Calculated properties

Crystal; Symmetry; measured; Functional; Remark; Result
rock-salt MnTe; Fm-3m; MnTe (hexagonal, P63/mmc): longitudinal speed of sound = 3.42 km/s (82 K, in 40 kOe magnetic field), transverse speed of sound = 1.83 km/s (81 K, in 40 kOe magnetic field), Debye temperature = 160 K; r²SCAN+rVV10; -; "Pugh ratio (K/G) 1.64; compressional wave velocity 4.11 km s⁻¹; S-wave velocity VS 2.38 km s⁻¹; average speed of sound 2.65 km s⁻¹; θD 272 K; minimum lattice contribution to the thermal conductivity 0.59 W m-1 K-1"
PdNb2Hf2; I4/mmm; -; DFT-r2SCAN; -; E_form -0.32 eV/atom
CuAgBr4; C2/c; -; DFT-HSE06; -; theoretical VBM–CBM gap 0.99 eV
RaTiAs2O8; C2/m; -; DFT-r2SCAN; -; "principal EFG component Vzz at the As site -6.02 ×10²¹ V/m²; As-site field-gradient asymmetry parameter 0.05; As NQCC (absolute value) 45.2 MHz; max. NQR freq. (As) 22.6 MHz"
PuO5P; Pnma; -; r²SCAN+U; -; magnetic moment 0.00 Bohr magnetons per atom
SbSAt; Pnma; -; r²SCAN+rVV10; -; "average Bader charge of Sb 1.12 e; average Bader charge of S -0.82 e; average Bader charge of At -0.30 e"
CrAg2F8; P-1; -; DFT-r2SCAN; -; magnetic moment 0.00 Bohr magnetons per atom
InBa3Te2O9; P-3m1; -; DFT-r2SCAN; metallic, and in good metals electrons carry most of the heat; "Pugh ratio (K/G) 1.93; compressional wave velocity 5.82 km s⁻¹; S-wave velocity VS 3.22 km s⁻¹; average speed of sound 3.59 km s⁻¹; θD 431 K; minimum lattice contribution to the thermal conductivity 1.1 W m-1 K-1"
TaLuRa2O6; Fm-3m; -; r²SCAN with spin–orbit coupling; -; "spin splitting of the valence band 0.00 meV; valence-band spin-splitting strength αv 0.00 eV Å; conduction-band spin splitting 0.00 meV; coefficient α of the linear-in-k spin splitting in the conduction band 0.00 eV Å"
PuBiK2Se4; P2/m; -; r²SCAN+rVV10; -; "nearest-neighbour Pu–Se distance 2.93 Å; nearest-neighbour Bi–Se distance 2.96 Å; nearest-neighbour K–Se distance 3.27 Å"
Ti3SBr7; P3m1; -; r²SCAN+U+rVV10 shifted to the HSE06 gap; -; "refractive index perpendicular to the c axis at 589 nm 2.47; index of refraction along c at a wavelength of 589 nm 2.20"
V3O4F2; P1; -; r²SCAN+U shifted to the HSE06 gap; -; "589 nm refractive index along an indicatrix axis inclined at 47° to a 2.29; 589 nm refractive index along an indicatrix axis inclined at 44° to a 1.97; 589 nm refractive index along an indicatrix axis inclined at 34° to b 2.66"
NaRhSe2; P-3m1; -; DFT-r2SCAN; -; "effective hole mass parallel to the ab plane 1.2 m0; effective hole mass along the crystallographic c axis 2.8 m0"
In5MgSc2; Amm2; -; DFT-r2SCAN; -; "Sc 3d projected DOS at the Fermi level (states/eV per Sc atom) 0.81; In 5s projected DOS at the Fermi level (states/eV per In atom) 0.070; In 5p projected DOS at the Fermi level (states/eV per In atom) 0.24"
La2MnFeO6; P-1; -; r²SCAN+U; -; "modulus of rigidity 58.4 GPa; Young's modulus E 157 GPa; Poisson ratio (ν) 0.35; crystal density 6.74 g/cm³; bulk modulus −V(∂P/∂V) 168 GPa; universal anisotropy 0.67"
MoTa3; Cmmm; -; DFT-r2SCAN; -; E_form -0.09 eV/atom
KWCl6 (potassium hexachlorotungstate(V)); C2/c; -; r²SCAN+U+rVV10 shifted to the HSE06 gap; -; "n(0) 2.14; high-frequency relative permittivity 4.58; index of refraction at 589 nm 2.49; long-wavelength Δn 0.076; birefringence Δn at 589 nm 0.164; photon energy at which the direct absorption coefficient reaches 1 μm⁻¹ 1.50 eV"
Sr2Sb; P4/nmm; -; DFT-HSE06; -; largest unsigned sphere-projected magnetic moment among strontium sites 0.22 Bohr magnetons
Y3Zn9In2; Immm; -; DFT-r2SCAN; -; "bare intraband plasma frequency ħω_p 4.13 eV; smallest principal Drude plasma energy ħω_p 3.26 eV; lowest plasmon frequency 13.05 eV; localised surface plasmon Q factor (−ε1/ε2) for 633 nm light 0.32; total solar absorptance of an opaque surface 37 %; luminous transmittance T_lum for a 10 nm thin film 24 %"
Cs2SiTe2Se; C2/m; -; r²SCAN+rVV10; -; "number of electrons in occupied 5p states per Cs atom 6.0; centre of gravity of the occupied Cs 5p states with respect to the top of the valence band -8.18 eV; number of electrons in occupied 3p states per Si atom 2.4; number of electrons in occupied 5s states per Te atom 1.8; centre of gravity of the occupied Te 5s states with respect to the top of the valence band -9.82 eV; number of electrons in occupied 5p states per Te atom 4.8"
Fe2CdBr8; C2/m; -; r²SCAN+U+rVV10; -; energy separation to the next valence band of the same spin 0.00 eV
CuAg5Cl8; I-4; -; r²SCAN+U+rVV10; -; "average Bader charge of Ag 0.68 e; average Bader charge of Cu 0.97 e; average Bader charge of Cl -0.55 e"
Cr4MnTe8; R-3m; -; r²SCAN+rVV10; -; bulk modulus B0 42 GPa
KCd5Cl11; C2/m; -; r²SCAN+rVV10; -; "average Bader volume per K atom 22.9 Å³; average Bader volume per Cd atom 16.7 Å³; average Bader volume per Cl atom 30.2 Å³"
WK3Rb2O6; C2/m; -; DFT-r2SCAN; -; E_form -1.84 eV/atom
PdIrFe; P4/nmm; -; DFT-r2SCAN; -; total DOS at the Fermi energy calculated with SOC 0.73 per eV per atom
Ni2Gd3; C2/m; net moment = 4.2 μB/atom (at 5 K, by magnetisation, on a polycrystal); DFT-r2SCAN; -; magnetic moment 4.61 Bohr magnetons per atom
Nb2VCo9; P4/mmm; -; DFT-r2SCAN; -; "lightness (L*) 85; CIELAB a* 2; colour coordinate b* -2; C* value in CIELAB color space 2"
Cd2PdPuO6; C2/m; -; DFT-HSE06; -; theoretical VBM–CBM gap 2.02 eV
NiSn4; Fddd; -; DFT-r2SCAN; -; product of resistivity and electron mean free path along the least favourable axis 19.3 ×10⁻¹⁶ Ω m²
CrK3Rb3I8; C2/m; -; r²SCAN+U+rVV10; -; "nearest-neighbour Cr–I distance 2.82 Å; nearest-neighbour K–I distance 3.46 Å; nearest-neighbour Rb–I distance 3.58 Å"
InNi6Ca12; Im-3; -; DFT-r2SCAN; -; "principal EFG component Vzz at the Ca site 2.00 ×10²¹ V/m²; Ca-site field-gradient asymmetry parameter 0.10; Ca NQCC (absolute value) 1.98 MHz; max. NQR freq. (Ca) 0.423 MHz; principal EFG component Vzz at the Ni site 1.90 ×10²¹ V/m²; Ni-site field-gradient asymmetry parameter 0.26"